Calculated properties

HSEsol gives HNaSe (I4mm, no. 107) a theoretical smallest direct gap of 2.967 eV.
optB88-vdW gives monoclinic Ga₂O₃ (-4.5% isotropic strain within the (001) plane) a theoretical smallest direct gap of 2.577 eV. Experimentally, unstrained Ga2O3 (β, C2/m) has a smallest direct gap of 4.9 eV (ARPES).
TASK gives CdS₂SeZn₂ (C222, no. 21) (+1.5% isotropic strain within the (001) plane) a theoretical smallest direct gap of 2.227 eV.
DD-RSH-CAM gives 4H-CSi (-1.2% isotropic strain within the (0001) plane) a theoretical smallest direct gap of 4.609 eV. Measurements on unstrained CSi (3C, F-43m) find a smallest direct gap of 6.0 eV (298 K).
HSE predicts that Pb3Sn3S2Se4 (P-3m1) has a theoretical smallest direct gap of 0.200 eV.
HSE gives B2NAs (P-4m2) (-0.8% uniaxial strain along [001]) a theoretical smallest direct gap of 0.658 eV, an energy relative to the unstrained cell of 0.861 meV/atom and a uniaxial stress, positive in tension of -3.491 GPa.
r²SCAN+D4 gives S₄Se₃Zn₇ (R3m, no. 160) a theoretical smallest direct gap of 2.060 eV.
HSE gives ordered Ge₂.₅Si₀.₅N₄ (F4̄3m, no. 216) ((111) in-plane biaxial strain of +1.5%, no out-of-plane cell relaxation) a theoretical smallest direct gap of 3.071 eV.
DD-r²SCANH gives H2GaCl5 (P1) a theoretical smallest direct gap of 8.109 eV.
evGW0@r²SCAN gives ordered Cs₀.₅Rb₀.₅HI₂ (I422, no. 97) a theoretical smallest direct gap of 6.289 eV.
B1WC predicts that ordered Sn₀.₂₅Si₀.₇₅ (Pmmn, no. 59) ((010) in-plane biaxial strain of -2.25%, no out-of-plane cell relaxation) has a theoretical smallest direct gap of 0.913 eV, an energy relative to the unstrained cell of 15.80 meV/atom and a mean in-plane stress, positive in tension of -4.951 GPa.
revPBE0 predicts that rutile GeO₂ (+1.6% [001] uniaxial strain) has a theoretical smallest direct gap of 4.289 eV. Experimentally, unstrained GeO2 (rutile, P42/mnm) has a band gap of 4.6 eV.
r²SCAN0+SOC gives ceria (CeO₂) (-3% isotropic strain within the (110) plane) a theoretical smallest direct gap of 4.744 eV. Experiment gives unstrained CeO2 (cubic fluorite, Fm-3m) a smallest direct gap of 3.27 eV (powder, UV-vis absorption).
HSE predicts that Cs₂Te₅ (C2/m, no. 12) has a theoretical smallest direct gap of 1.313 eV.
HSE gives O₄SbSc (C2/m, no. 12) a theoretical smallest direct gap of 5.138 eV.
GW (G0W0 from r²SCAN) gives Br₆Cs₂Te (I4/mmm, no. 139) a theoretical smallest direct gap of 3.921 eV.
HSE12 gives AgSe₂Y (C2/m, no. 12) (-1% isotropic strain within the (010) plane) a theoretical smallest direct gap of 2.930 eV.
GW (G0W0 from r²SCAN) gives Cd₅HgS₃Se₃ (P3m1, no. 156) a theoretical smallest direct gap of 1.208 eV.
HSE predicts that AgCsTe (P6̄m2, no. 187) has a theoretical smallest direct gap of 1.415 eV and a hole mass (harmonic mean over directions) of 0.288 m_e.
HSE gives O₄ScV (Cmcm, no. 63) (in the AlVO₄ lattice) a theoretical smallest direct gap of 4.486 eV. Experiment gives unstrained O4ScV (I41/amd) an optical gap of 3.49 eV (77 K, lowest band of the luminescence excitation spectrum).
MS2 predicts that RbBaHgSb (F-43m) has a theoretical smallest direct gap of 1.231 eV.
LDA gives ordered In₀.₂₅Al₀.₇₅P₀.₇₅As₀.₂₅ (Pmm2, no. 25) (under an applied pressure of 1.5 GPa) a theoretical smallest direct gap of 1.420 eV.
GGA-PBEsol gives rhombohedral BiFeO₃ (-2% isotropic strain within the (101̄0) plane) a theoretical smallest direct gap of 0.776 eV.
B3PW91 gives GeHfIrLi (F4̄3m, no. 216) (+4.5% shear deformation between [001] and [110]) a theoretical smallest direct gap of 2.391 eV.
HSE predicts that CsLaTe₂ (R3m, no. 160) (+2.4% [112̄0] uniaxial strain) has a theoretical smallest direct gap of 2.848 eV, an energy relative to the unstrained cell of 2.582 meV/atom and a uniaxial stress, positive in tension of 0.785 GPa.
r²SCAN gives B₇N₄P₃ (I4̄m2, no. 119) (under an applied pressure of 4.5 GPa) a theoretical smallest direct gap of 1.020 eV.
DD-r²SCANH gives ordered Mg₀.₇₅Hg₀.₂₅S₀.₇₅Se₀.₂₅ (Cm, no. 8) a theoretical smallest direct gap of 3.174 eV.
HSE predicts that Al3PAs2 (P3m1) has a theoretical smallest direct gap of 3.036 eV.
HSE predicts that Hg2Zn3S2Te3 (R3m) has a theoretical smallest direct gap of 0.225 eV.
GGA-PBEsol gives GaSb (P4₂/mnm, no. 136) (remark: doubtful: the gap is so narrow that the bands may be crossed or inverted) a theoretical smallest direct gap of 0.042 eV. Experimentally, GaSb (sphalerite, F-43m) has a band gap of 0.68 eV (298 K).
HSE gives BaTe₃ (P4̄2₁m, no. 113) a theoretical smallest direct gap of 1.589 eV.
HSE predicts that KGeP (P3m1) has a theoretical smallest direct gap of 1.439 eV.